Computed values

Calculations on ordered CaHf1.5Zr0.5Ir2 in #21 with r²SCAN+SOC yield a V/N of 22.0 Å^3/atom.
Calculations on Ta3W3Li4 in #38 with HISS yield a V/N of 17.1 Å^3/atom.
With PBEsol, we obtain for CaBi2S3O in Cm a V/N of 24.2 Å^3/atom.
With MACE-MPA-0 (machine-learned potential), we obtain for ZrTiN2O in #12 a V/N of 12.5 Å^3/atom.
Calculations on magnesiocoulsonite (MgV2O4) (-0.8% strain applied along the [001] axis) with PBEsol (remark: not the ground state) yield a V/N of 10.4 Å^3/atom. When unstrained MgV2O4 (Fd-3m) is measured, the volume is 10.66 Å³/atom (diffraction).
With HSE06+D3(BJ), we obtain for hafnium ditelluride (HfTe2) in #166 a V/N of 28.6 Å^3/atom.
With r²SCAN, we obtain for Zn6Se5S in #157 a V/N of 22.2 Å^3/atom.
With CHGNet 0.3.0 (machine-learned potential), we obtain for Cr2Mn in #63 (-0.8% (010) biaxial strain) a V/N of 11.4 Å^3/atom.
Calculations on Ta5Si in #10 with PBEsol yield a V/N of 16.9 Å^3/atom.
Calculations on ordered Sn0.5Ge0.5O2 in #119 (pressurized to 10 GPa) with PBEsol yield a V/N of 11.5 Å^3/atom.
With optB88-vdW, we obtain for silicon phosphide (SiP) in #164 (-1% (0001) biaxial strain) a V/N of 20.9 Å^3/atom. As measured, unstrained SiP (Cmc21) has a volume of 20.64 Å³/atom (293 K, diffraction).
With LDA, we obtain for Al2O3 in P63/mmc (at 8 GPa) a V/N of 8.6 Å^3/atom. In the lab, Al2O3 (R-3c) at ambient pressure shows a volume of 8.47 Å³/atom (diffraction).
With TPSS, we obtain for L12-ordered CoPt3 a V/N of 14.4 Å^3/atom. Experiment gives it a volume of 14.06 Å³/atom (diffraction).
Calculations on CaSc2Ir3 in P4/mmm with HSE06 yield a V/N of 17.5 Å^3/atom.
Calculations on AlB2-type CaSi2 in P6/mmm (at 10 GPa) with LDA yield a V/N of 17.1 Å^3/atom. Measurements on CaSi2 (P-3m1) at ambient pressure find a volume of 22.25 Å³/atom (diffraction).
Calculations on GaAl2As2Sb in Imm2 (+1.2% biaxial strain in the (010) plane) with PBEsol+D3(BJ) yield a V/N of 24.9 Å^3/atom.